Calculated properties

FeCo3Ga4 intermetallic (space group Im-3m) by DFT-r2SCAN => calculated E_gap 0.00 eV
actinium scandium telluride AcSc11Te12 (space group C2/m), ISPIN = 1 by r²SCAN+rVV10 => theoretical density 5.92 g/cm³, atomization energy per atom 4.66 eV/atom, DOS at the Fermi level 0.645 per eV per atom
CaSnO3 (space group Pnma) by DFT-r2SCAN => volume 12.4 Å3/atom; vs expt.: volume = 12.42 Å³/atom (diffraction)
Zr5Ge3Te (space group Cmcm) by DFT-r2SCAN => rigidity modulus 77 GPa, modulus of elasticity in tension 191 GPa